First-principles data

chalcopyrite MgSiAs$_{2}$ (I-42d), rhodium substitutional on magnesium (RhMg), 1 in 16 by SCAN+rVV10 (remark: doubtful) -> calculated largest spacing between adjacent energy levels near the Fermi level 0.270 eV [lab value: undoped MgSiAs2 (I-42d): optical gap = 1.83 eV (at an unstated temperature)]